According to SCAN, cubic RuLiO₂ (No. 227) has an energy of formation of -1.46 eV/atom.
Experiment gives GaP (cubic, F-43m) a formation enthalpy of -102 kJ/mol. At the r²SCAN level, rock-salt GaP (Fm-3m) shows an energy of formation of -0.03 eV/atom.
According to r²SCAN, hexagonal Sc₂B₂S (No. 187) has an energy of formation of -1.31 eV/atom.
According to r²SCAN, rhombohedral MgMnC₂N₄ (No. 166) has an energy of formation of -0.53 eV/atom.
At the r²SCAN level, Au4Cd3Zn (Im-3m) shows an energy of formation of -0.18 eV/atom.
According to r²SCAN, Hf2Co7 (Fmmm) has an energy of formation of -0.21 eV/atom.
According to r²SCAN, trigonal Pd₂₅Ge₉ (No. 147) has an energy of formation of -0.44 eV/atom.
At the r2SCAN+U level, tetragonal Cu₂BiO₄ (No. 88) shows an energy of formation of -0.96 eV/atom.
At the r²SCAN level, YMnC2 (Cmcm) shows an energy of formation of -0.35 eV/atom.
According to r²SCAN, rhombohedral MnSr₈Ge (No. 160) has an energy of formation of -0.15 eV/atom.
At the r²SCAN level, Pd4Pt16As5Se11 (P1) shows an energy of formation of -0.37 eV/atom.
At the GGA-PBEsol level, cubic ZnAgPdDy (No. 216) shows an energy of formation of -0.47 eV/atom.
Measurements on PON (alloy, I-42d) find a formation enthalpy of -371.7 kJ/mol (298 K, high-temperature solution calorimetry in sodium molybdate melt). According to r²SCAN, PON (P212121) has an energy of formation of -1.25 eV/atom.
At the r²SCAN level, Pt₂Bi₂O₇ pyrochlore shows an energy of formation of -0.98 eV/atom.
At the r²SCAN level, rhombohedral MoNi₃Cu₄O₈ (No. 166) shows an energy of formation of -1.12 eV/atom.
According to r²SCAN, trigonal Co₄FeSi (No. 156) has an energy of formation of -0.22 eV/atom.
At the r2SCAN+rVV10 level, orthorhombic Bi₂HgAgBa₃K (No. 25) shows an energy of formation of -0.76 eV/atom.
According to vdW-DF3-opt2, monoclinic NbTeS₄ (No. 14) has an energy of formation of -0.56 eV/atom.
According to HSE, tetragonal CdMg₂Te₃ (No. 131) has an energy of formation of -0.80 eV/atom.
According to r2SCAN+rVV10, monoclinic MgY₃LiAs₄ (No. 10) has an energy of formation of -1.49 eV/atom.
According to r2SCAN+U, rhombohedral Al₂MnMgO₆ (No. 146) has an energy of formation of -2.85 eV/atom.
At the r²SCAN level, Ti4VN5 (I4/m) shows an energy of formation of -1.82 eV/atom.
According to r²SCAN, ScTi2 (P6/mmm) has an energy of formation of 0.08 eV/atom.
At the HSE06+D3 level, trigonal AlLiP₂Se₆ (No. 163) shows an energy of formation of -0.61 eV/atom.
At the r2SCAN+D4 level, trigonal Ti₂CH₂ (No. 164) shows an energy of formation of -0.88 eV/atom.
At the r2SCAN+rVV10 level, rhombohedral IrSn₆CoF₆ (No. 148) shows an energy of formation of -1.64 eV/atom.
At the r²SCAN level, hexagonal CrTaGe (No. 189) shows an energy of formation of -0.21 eV/atom.
At the r2SCAN+rVV10 level, monoclinic Y₃Se₄ (No. 12) shows an energy of formation of -2.18 eV/atom.
According to r²SCAN, monoclinic TiNi₇Li₃O₁₁ (No. 8) has an energy of formation of -1.68 eV/atom.
At the r²SCAN level, orthorhombic AlZnRb₂As₂Br (No. 67) shows an energy of formation of -1.02 eV/atom.
At the r²SCAN level, trigonal RuSiP₃ (No. 163) shows an energy of formation of -0.38 eV/atom.
According to r²SCAN, orthorhombic W₂AlLiSi₃N₈ (No. 51) has an energy of formation of -1.15 eV/atom.